Calculated properties

1. LiCuAg3Zn4 in Imm2, +0.5% biaxial strain in the (010) plane: HSE06 calculated band gap 0.00 eV
2. Al4Zr3C6 in R-3m: BLYP density of states within about 0.4 eV of the Fermi level 0.166 states/eV per atom
3. C7H10N2O2 in P-1, No. 2, at 6 GPa: r²SCAN+D3(BJ) volume 6.7 Å³ per atom [experimental value: C7H10N2O2 (P-1) at ambient pressure: volume 9.08 Å³/atom (diffraction)]
4. Zr2Co2Ag in Immm, No. 71, at the lattice parameters of Zr2Co2Cu: r2SCAN calculated band gap 0.00 eV
5. ZrTiSi3 in Cmmm, No. 65: HSE03 calculated band gap 0.00 eV
6. cubic double perovskite Sr2AlTaO6, [110] axis strained by +2%, remaining dimensions unchanged: TASK calculated smallest direct gap 4.626 eV
7. Cu6PbWTe8 in F-43m: PET-OMAD-S (machine-learned potential) longitudinal speed of sound in a polycrystal 2.860 km/s, transverse speed of sound in a polycrystal 1.398 km/s, elastic Debye temperature 156.5 K
8. RhTeBr in P3m1, No. 156: rev-vdW-DF2 bulk modulus 33 GPa